Simulation summary

| Crystal | Space group | System | Method | Calculated bandgap energy [eV] | expt. |
|---|---|---|---|---|---|
| tetragonal scheelite KO$_4$I | - | - | PBE0@PBE | 5.21 | - |
| YSn$_3$ | Pm-3m, #221 | - | optB86b-vdW | 0.00 | - |
| 1T-platinum diselenide | P-3m1, #164 | sheet, 1-layer-thick film | PBE+D3(BJ) | 1.36 | PtSe2 (layered 1T, P-3m1): band gap 0.6 eV (few layers, 2 layers, scanning tunneling spectroscopy) |
| BaSrCl$_4$ | P4/mmm, #123 | - | HSE06@PBE | 6.48 | - |